Task: estimate the PBE result for Pt3In3Sn2 in Pmm2.
Answer: density 10.41 g/cm³, mean distance to the nearest neighbour 2.791 Å, lattice constant a 2.973 Å, lattice constant b 8.699 Å, lattice constant c 7.201 Å and mean distance from the In site to its first shell of neighbours 2.833 Å

Q: What does PBEsol give for GePb3C4 in R3m (at 15 GPa)?
A: The density of states within about 0.2 eV of the Fermi level is 0.154 states/eV per atom.

Q: What does PBEsol give for AuO2 in Fm-3m?
A: The density of states within about 0.2 eV of the Fermi level is 0.793 states/eV per atom, the mean Fermi velocity is 3.375 10⁵ m/s and the energy relative to the Fd-3m structure is 154.0 meV/atom.

Q: What does r2SCAN give for NbWMoSi6 in I4mm?
A: The density of states within about 0.2 eV of the Fermi level is 0.200 states/eV per atom.

Q: What does revPBE give for Mg4SnSiO8 in P3m1?
A: The calculated smallest direct gap is 2.692 eV.

Q: What does PBE give for HfNiSi in F-43m?
A: The hole mass (harmonic mean over directions) is 0.680 m_e, the shear modulus (Hill average) is 87.53 GPa, the Young's modulus (Hill average) is 220.9 GPa, the elastic constant C11 is 269.2 GPa and the elastic constant C44 is 88.56 GPa.

Q: What does PBEsol give for InGa3Al3N7 in Cm?
A: The density is 5.195 g/cm³, the mean distance to the nearest neighbour is 1.921 Å, the lattice constant a is 10.59 Å, the lattice constant b is 3.188 Å, the lattice constant c is 9.575 Å and the β of the conventional cell is 95.66 °.

Task: estimate the PBE result for NbAg in P4/nmm (-0.5% biaxial strain in the (001) plane).
Answer: calculated band gap 0.00 eV

Task: estimate the PBE result for SnGe2N4 in R3m (+2.4% biaxial strain in the (0001) plane).
Answer: volume 11.9 Å³/atom

Task: estimate the PBEsol result for Sc2Hf3C4B in R3m.
Answer: volume 12.7 Å³/atom

Task: estimate the r2SCAN result for CoNiCuIn in F-43m (remark: doubtful: it includes the strain energy of another functional's geometry).
Answer: energy of formation 0.24 eV/atom

Q: What does r2SCAN give for Cs3Sr in Pm-3m?
A: The energy of formation is 0.14 eV/atom.

Task: estimate the vdW-DF-cx result for HfPtSe2Te2 in P3m1 (remark: doubtful: it includes the strain energy of another functional's geometry).
Answer: energy of formation -0.69 eV/atom

Task: estimate the PBEsol result for Ni4GeSi3 in R3 (-1.5% biaxial strain in the (0001) plane).
Answer: energy relative to the unstrained cell 4.434 meV/atom and mean in-plane stress, positive in tension -4.170 GPa

Q: What does PET-MAD-S 1.6 (machine-learned potential) give for ScVPSb in P63mc (at 5 GPa)?
A: The volume is 17.7 Å³/atom.

Task: estimate the PBE result for La2CoNiTe6 in R-3.
Answer: calculated band gap 0.00 eV

In the lab, Zr3Al3C5 (P63/mmc) shows a = 3.347, c = 27.642 Å (powder, X-ray diffraction) and a density of 5.02 g/cm³ (ceramic).
Q: What does PBEsol give for Zr3Al3C5 in P6_3/mmc?
A: The lattice constant a is 3.334 Å, the lattice constant c is 27.46 Å, the density is 5.209 g/cm³ and the mean distance to the nearest neighbour is 2.137 Å.

Q: What does WC give for GeSc2Se2Te2 in Imm2 (remark: doubtful: the gap is so narrow that the bands may be inverted)?
A: The hole mass (harmonic mean over directions) is 0.249 m_e.

Q: What does rVV10 give for Ga2AlB3As6 in Amm2?
A: The density of states within about 0.4 eV of the Fermi level is 0.075 states/eV per atom.

When NaMnF4 (P21/c) is measured, the volume is 12.81 Å³/atom (diffraction).
Q: What does PBE give for NaMnF4 in P21/c (no spin)?
A: The volume is 12.6 Å³/atom.

Task: estimate the WC result for V4AlSe8 in F-43m (remark: doubtful: the average over energy may be far from the value at the Fermi level itself, and can even change the other way).
Answer: spin polarisation near the Fermi level -22.99 %

Q: What does LDA give for a sheet of Sb2S3?
A: The calculated band gap is 0.60 eV.

Task: estimate the LDA result for CaLaAuSi3 in Amm2.
Answer: volume 20.9 Å³/atom

Task: estimate the PBEsol result for GaTaCSn in P3m1 (at 1.5 GPa).
Answer: density of states within about 0.2 eV of the Fermi level 0.482 states/eV per atom